DFT results

We ran PBE+D3(BJ) on a V(Mo)^{0} center in MoNbS4 (space group P-6m2) (cell size N_atoms = 24) and found that its average outward breathing displacement of the defect's nearest neighbours is 0.042 Å and its maximum host-atom displacement is 0.059 Å.
When AlCu (space group R-3m) is calculated with EAM (force field), the mean atomic volume is 13 Å³ per atom. Experiment gives AlCu (C2/m) a volume of 14.03 Å³/atom (diffraction).